Computed values

Crystal  Symmetry  Case  Functional  Remark  Calculated band gap [eV]  experiment
Ga<sub>3</sub>PAsSb  Imm2  -  PBE  -  0.46  -
cadmium chloride  R-3m  ε<sub>biax</sub> = -1% in the (0001) plane  r²SCAN+D3(BJ)  -  4.12  unstrained CdCl2 (R-3m): band gap = 6.4 eV (single crystal, near-normal-incidence reflectance)
titanium orthosilicate  Cmmm  +3% biaxial strain in (001), no Poisson relaxation  B3LYP  -  3.00  -
argutite (germania)  -  cell parameters taken from VO<sub>2</sub>  HSEsol  -  3.54  unstrained GeO2 (rutile, P42/mnm): band gap = 4.6 eV (single crystal, spectroscopic ellipsometry)
ordered W<sub>0.75</sub>Mo<sub>0.25</sub>S<sub>2</sub>  Pmm2  -  HSE06@PBE  -  1.31  W0.75Mo0.25S2 (alloy, P63/mmc): optical gap = 1.9 eV (1 layer, reflectance contrast at room temperature)
cadmium  R-3m  -  vdW-DF-cx  doubtful: it relaxed to a cell whose proportions differ from the given one's by over 8%  0.00  Cd (P63/mmc): band gap = 0 eV (a metal, no gap)
strontium selenite  P2<sub>1</sub>/m  -  PBE  -  3.71  -
lanthanum yttrium oxide  P-3m1  -  r²SCAN+D3(BJ)  -  4.37  -
Ga<sub>2</sub>PCl  P-6m2  -  vdW-DF-C09  -  0.82  -
Tl9Sb2AsS9  P3m1  +1% biaxial strain in the (11-20) plane  HSE06@PBE  -  2.14  -
yttrium orthoaluminate  R-3c  ε<sub>biax</sub> = +1.5% in the (0001) plane  HSE06@PBE  -  6.85  -
TaNbB2  Pm  -  PW91  -  0.00  -
gold(I) bromide  P4<sub>2</sub>/ncm  uniaxial strain ∥ [100]: -0.75%  HSE06@PBE  -  2.36  -
ordered Ge<sub>0.125</sub>Si<sub>0.875</sub>  Pm  +1.5% shear deformation between [010] and [100]  PBE0@PBE  -  1.48  -
ZrSnO<sub>4</sub>  Cmmm  -  HSE06  -  4.06  -
GePbCSn  P-4m2  -  PBE  -  0.00  -
Na<sub>2</sub>PtH<sub>6</sub>  Fm-3m  ε<sub>biax</sub> = +1% in the (001) plane  GW (G0W0@PBE)  -  5.76  -
ordered Sn<sub>0.5</sub>Si<sub>0.5</sub>O<sub>2</sub>  P2  -  HSE03  -  4.24  -
ordered W<sub>0.25</sub>Mo<sub>0.75</sub>STe  P3m1  uniaxial strain ∥ [11-20]: -0.75%  PW91  -  0.00  -
Sr<sub>4</sub>AgCuO<sub>8</sub>  C2/m  ε<sub>biax</sub> = -3% in the (001) plane  vdW-DF-C09  -  0.00  -
Cd<sub>3</sub>In  Pm-3m  cell parameters taken from Ag<sub>3</sub>In  PBE  -  0.00  -
ordered In<sub>0.75</sub>Ga<sub>0.25</sub>Se<sub>0.5</sub>S<sub>0.5</sub>  P3m1  ε<sub>biax</sub> = +1.5% in the (0001) plane  HSE06@PBE  -  1.00  -
ordered Ge<sub>1.5</sub>Si<sub>1.5</sub>N<sub>4</sub>  Pm  +1.5% biaxial strain in (001), no Poisson relaxation  LDA  -  3.19  -
indium oxychloride  -  two-dimensional structure, biaxial strain ε<sub>∥</sub> = +2.4%  HSE06  -  3.80  -